Xe (P63/mmc) was studied in DFT (LDA), where its computed direct band gap equals 5.851 eV. As measured, Xe (Fm-3m) has a band gap of 9.28 eV (experimental value quoted from Haensel et al.).